Computed values

| Crystal | Space group | Case | Method | Remark | Result | experiment |
|---|---|---|---|---|---|---|
| monoclinic W3MoGe2Si6 | C2/m, no. 12 | (100) plane strained biaxially by -1% | SCAN | - | density of electronic states g(E) within roughly 0.4 eV on either side of the Fermi level 0.118 states/eV per atom | - |
| Sr2MnO3Cl | P4/nmm | no spin | rSCAN | - | density of electronic states g(E) within roughly 0.4 eV on either side of the Fermi level 0.686 states/eV per atom | - |
| Pt7Ge2Si2 | P3m1 | - | LDA | - | density of electronic states g(E) within roughly 0.4 eV on either side of the Fermi level 0.259 states/eV per atom | - |
| TlTe | I4/mcm | +2% biaxial strain in the (100) plane, other dimensions held | r²SCAN | doubtful | density of electronic states g(E) within roughly 0.4 eV on either side of the Fermi level 0.253 states/eV per atom | - |
| TaW3C2 | P63/mmc | -2.25% biaxial strain in the (10-10) plane, other dimensions held | GGA-PBEsol | - | density of electronic states g(E) within roughly 0.4 eV on either side of the Fermi level 0.659 states/eV per atom; strain energy per atom 29.85 meV atom⁻¹; ⟨σ∥⟩ (tension positive) -16.59 GPa | - |
| trigonal TaMoS3Se | P-3m1, no. 164 | +2.4% [11-20] uniaxial strain | optB88-vdW | - | density of electronic states g(E) within roughly 0.4 eV on either side of the Fermi level 0.335 states/eV per atom | - |
| antiperovskite Mn3GaC | Pm-3m | spins ferromagnetic | PW91 | - | density of electronic states g(E) within roughly 0.4 eV on either side of the Fermi level 0.930 states/eV per atom; spin polarization near the Fermi level -36.84 %; maximum site-projected spin moment 2.133 μB | Mn3GaC (Pm-3m): ordered moment 1.8 μB (for Mn, neutron diffraction) |
| rhombohedral MnFe2Ge | R-3m, no. 166 | (0001) plane strained biaxially by -1.5% | GGA-PBE | doubtful | density of electronic states g(E) within roughly 0.4 eV on either side of the Fermi level 0.760 states/eV per atom; maximum site-projected spin moment 2.513 μB; strain energy per atom 7.745 meV atom⁻¹; ⟨σ∥⟩ (tension positive) -7.355 GPa | - |
| Hf3ZrSe3STe4 | Cm | -0.8% uniaxial strain along [010] | PBE+D3(BJ) | - | density of electronic states g(E) within roughly 0.4 eV on either side of the Fermi level 0.227 states/eV per atom; strain energy per atom 0.410 meV atom⁻¹; uniaxial stress σ (positive in tension) -0.596 GPa | - |
| monoclinic ZrNbMoN3 | P21/m, no. 11 | +1% [001] uniaxial strain | GGA-PBEsol | - | density of electronic states g(E) within roughly 0.4 eV on either side of the Fermi level 0.222 states/eV per atom; strain energy per atom 1.457 meV atom⁻¹; uniaxial stress σ (positive in tension) 4.656 GPa | - |
| trigonal AuGaSeTe | P3m1, no. 156 | - | PBE+D3(BJ) | - | density of electronic states g(E) within roughly 0.4 eV on either side of the Fermi level 0.458 states/eV per atom | - |
| orthorhombic TiMoN | Fdd2, no. 43 | - | r²SCAN | - | density of electronic states g(E) within roughly 0.4 eV on either side of the Fermi level 0.687 states/eV per atom | - |
| Al4HfNbC5 | R3m | - | GGA-PBEsol | - | density of electronic states g(E) within roughly 0.4 eV on either side of the Fermi level 0.201 states/eV per atom | - |
| monoclinic IrCoCu4Al6 | P2/m, no. 10 | at 4 GPa | GGA-PBEsol | - | density of electronic states g(E) within roughly 0.4 eV on either side of the Fermi level 0.342 states/eV per atom | - |
| Ni8GeSi7 | Pm | +4.5% uniaxial strain along [100], other dimensions held | GGA-PBEsol | - | density of electronic states g(E) within roughly 0.4 eV on either side of the Fermi level 0.287 states/eV per atom; uniaxial stress σ (positive in tension) 11.41 GPa | - |
| hexagonal Ca2Hg2CTe | P-6, no. 174 | - | r²SCAN | - | density of electronic states g(E) within roughly 0.4 eV on either side of the Fermi level 0.276 states/eV per atom | - |
| trigonal InSb4AlN6 | P3m1, no. 156 | keeping the InGa4AlN6 lattice | r²SCAN | - | density of electronic states g(E) within roughly 0.4 eV on either side of the Fermi level 0.197 states/eV per atom | - |
| NbWTi2O8 | Cm | - | r2SCAN+D3(BJ)-ATM | - | density of electronic states g(E) within roughly 0.4 eV on either side of the Fermi level 0.145 states/eV per atom | - |
| rhombohedral Co3In2Te2 | R-3m, no. 166 | alternating spin-up and spin-down (0001) planes | GGA-PBEsol | - | density of electronic states g(E) within roughly 0.4 eV on either side of the Fermi level 0.972 states/eV per atom; maximum site-projected spin moment 0.424 μB; ΔE vs. the FM-initialized calculation 3.52 meV per Co atom | - |
| orthorhombic Cd8S2Se3Te3 | Pmm2, no. 25 | - | GGA-PBE | - | density of electronic states g(E) within roughly 0.4 eV on either side of the Fermi level 0.148 states/eV per atom | - |
| MnFeGa4O8 | F-43m | at 9 GPa | GGA-PBEsol | doubtful | density of electronic states g(E) within roughly 0.4 eV on either side of the Fermi level 1.033 states/eV per atom | - |
| orthorhombic CoNi2B3 | Amm2, no. 38 | (001) plane strained biaxially by +2% | GGA-PBE | - | density of electronic states g(E) within roughly 0.4 eV on either side of the Fermi level 0.418 states/eV per atom; strain energy per atom 8.607 meV atom⁻¹; ⟨σ∥⟩ (tension positive) 8.344 GPa | - |
| rhombohedral Ba2Au3Sb3O8 | R32, no. 155 | - | TPSS | - | density of electronic states g(E) within roughly 0.4 eV on either side of the Fermi level 0.371 states/eV per atom | - |
| CoPt2Ni3Si6 | P4mm | -0.5% biaxial strain in the (001) plane | PW91 | - | density of electronic states g(E) within roughly 0.4 eV on either side of the Fermi level 0.274 states/eV per atom | - |